{"formula": "tantalum monocarbide (TaC)", "sg": "P3m1, trigonal", "xc": "WC", "DOS near EF (about ±0.4 eV) [states/eV per atom]": 0.434}
{"formula": "VSn2PtS8", "sg": "P2", "case": "sheet, 1 layer", "xc": "PBE+D3(BJ)", "remark": "doubtful: the cell's symmetry or starting geometry may have kept it from a lower structure", "nearest-neighbor distance averaged over all atoms [Å]": 2.400, "separation of the outermost nuclei along the surface normal [Å]": 2.979}
{"formula": "Cu2As", "sg": "P4/nmm, tetragonal", "case": "neutral point defect N_{i}, 24-atom cell, Cu-rich", "xc": "GGA-PBEsol", "E_form [eV]": 2.36}
{"formula": "Sr5CdO6", "sg": "Pmmm, orthorhombic", "xc": "GGA-PBEsol", "unit-cell parameter a [Å]": 3.582, "cell parameter along the b axis [Å]": 5.085, "cell parameter along the c axis [Å]": 10.68, "crystallographic density Dx [g cm⁻³]": 5.519, "nearest-neighbor distance averaged over all atoms [Å]": 2.499, "average distance between Sr and its 6 nearest neighbours [Å]": 2.542}
{"formula": "beta-gallium(III) oxide", "sg": "C2/m, monoclinic", "case": "(100) surface, 11.9 Å film", "xc": "GGA-PBEsol", "IP [eV]": 7.07}
{"formula": "Li2MgPb", "sg": "P63/mmc", "case": "(0001) surface, 8.6 Å film", "xc": "GGA-PBEsol", "surface energy σ [J/m2]": 0.33}
{"formula": "TiVC2", "sg": "R-3m", "xc": "r²SCAN", "DOS near EF (about ±0.2 eV) [states/eV per atom]": 0.413, "mean Fermi velocity ⟨vF⟩ [10⁵ m/s]": 4.235}
{"formula": "Ge5Si", "sg": "P6_3mc, hexagonal", "case": "point defect Mn_{Si}, 1 in 6", "xc": "GGA-PBE", "unit-cell parameter a [Å]": 4.032, "cell parameter along the c axis [Å]": 19.89, "doped-site bond distance d_avg, averaged over the 4 nearest neighbours [Å]": 2.448, "change in cell volume per atom [%]": 0.140}
{"formula": "In7Te10", "sg": "R32, rhombohedral", "case": "neutral point defect Va_{Te} (site 5 of 5), 34-atom cell", "xc": "HSE06@PBE", "calculated largest energy gap near the Fermi level [eV]": 1.280, "calculated highest occupied to lowest unoccupied eigenvalue gap [eV]": 1.280}
{"formula": "wurtzite indium(III) phosphide", "sg": "P6_3mc, hexagonal", "case": "(10-10) surface, 14.6 Å film", "xc": "HSE06@PBE", "IP [eV]": 5.53, "experiment": "InP (F-43m): ionisation energy = 5.7 eV (photoemission threshold)"}
{"formula": "cubic strontium stannate", "xc": "DFT-LDA", "cell volume per atom [Å^3/atom]": 13.1, "experiment": "SrSnO3 (Pnma): volume = 13.07 Å³/atom (diffraction)"}
{"formula": "WMoSSe3", "sg": "Pmn21", "case": "neutral Mo-on-S antisite, 24-atom cell, from the pure elements", "xc": "MACE-MPA-0 (machine-learned potential)", "remark": "doubtful: it includes the strain energy of another functional's geometry", "E_form [eV]": 4.58}
{"formula": "CdTeMoO6", "sg": "P-42_1m, tetragonal", "case": "point defect Zn_{Cd}, 1 in 4", "xc": "HSE06@PBE", "calculated largest energy gap near the Fermi level [eV]": 4.478, "calculated highest occupied to lowest unoccupied eigenvalue gap [eV]": 4.478, "experiment": "undoped CdTeMoO6 (tetragonal, P-421m): band gap = 3.59 eV"}
{"formula": "Cd6S3TeSe2", "sg": "P31m, trigonal", "xc": "GGA-PBEsol", "remark": "doubtful: it includes the strain energy of another functional's geometry", "formation energy from the elements [eV per atom]": -0.54}
{"formula": "WSeTe", "sg": "P6_3mc, hexagonal", "case": "atomically thin sheet, 3 layers", "xc": "r²SCAN", "remark": "doubtful: the gap is so narrow that the bands may be crossed or inverted", "calculated bandgap energy [eV]": 0.06}
{"formula": "CuInSSe", "sg": "Cc", "xc": "GGA-PBE", "wavenumber of the lowest-lying optical phonon at the Brillouin zone centre (negative if imaginary) [cm^-1]": 61.45}